| formula | space group | system | theory | result | measured |
|---|---|---|---|---|---|
| c-BAs | - | +2.25% shear deformation between [110] and [001] | GFN1-xTB (tight binding) | calculated energy gap 1.1 eV | unstrained BAs (cubic (zinc blende), F-43m): band gap = 1.82 eV (single crystal, 300 K, UV-visible absorption) |
| tetragonal KHCl2 | I4/mcm | - | DFT-PBEsol | formation enthalpy -1.3 eV atom⁻¹ | - |